DFT results

formula & symmetry & method & remark & result & expt. \\
\hline
DyVO$_{4}$ & I4$_{1}$/amd & vdW-DF2 & - & isotropic shear modulus 49.5 GPa; isotropic Young's modulus 131 GPa; isotropic Poisson's ratio 0.326; elastic constant C11 232 GPa; elastic constant C12 42.9 GPa; elastic constant C13 78.9 GPa & C11 = 242 GPa, C12 = 50 GPa \\
Ag8SnSe6 & Pmn21 & rVV10 & - & lattice constant a 8.180 Å; lattice constant b 7.896 Å; lattice constant c 11.186 Å & a = 11.07 Å (β', 298 K, on the paper's own axes) \\
CaMgSi & Pnma & r²SCANh & - & calculated least direct gap 0.49 eV & band gap = 0.26 eV (photoemission) \\
defect chalcopyrite ZnGa$_{2}$S$_{4}$ & - & BLYP & - & calculated band gap 1.9 eV & - \\
ilmenite-type MgSiO$_{3}$ & - & HSE06 & - & formation energy -2.8 eV/atom & formation enthalpy = -1486.6 kJ/mol (ilmenite, 298.15 K) \\
ilmenite FeTiO$_{3}$ & R$\bar{3}$ & AM05 & - & volume 10 Å³/atom & volume = 10.53 Å³/atom (diffraction) \\
monoclinic Cu$_{2}$GeS$_{3}$ & - & HSE06 & - & elastic constant C33 135 GPa; elastic constant C44 30.8 GPa; elastic constant C66 38.8 GPa & - \\
TbB4 & P4/mbm & PBE+D3 & - & volume 10 Å³/atom & volume = 10.25 Å³/atom (diffraction) \\
cerussite (PbCO$_{3}$) & Pnma & AM05 & - & volume 14 Å³/atom & volume = 13.54 Å³/atom (diffraction) \\
tetragonal KN$_{3}$ & I4/mcm & r²SCAN+D3 & of the electrons alone, at long wavelengths & refractive index 1.59; birefringence 0.226 & size of the birefringence = 0.14 (at 589 nm, approximate value) \\
calcite-type MnCO₃ & - & AM05 & - & isotropic shear modulus 44.0 GPa; isotropic Young's modulus 115 GPa; isotropic Poisson's ratio 0.310; elastic constant C11 200 GPa; elastic constant C12 85.6 GPa; elastic constant C13 65.3 GPa & C11 = 224 GPa (Brillouin scattering), C12 = 93 GPa (Brillouin scattering), C13 = 76 GPa (Brillouin scattering) \\
rhombohedral BiFeO$_{3}$ & R3c & PBEsol & - & volume 12 Å³/atom & volume = 12.46 Å³/atom (298 K, diffraction) \\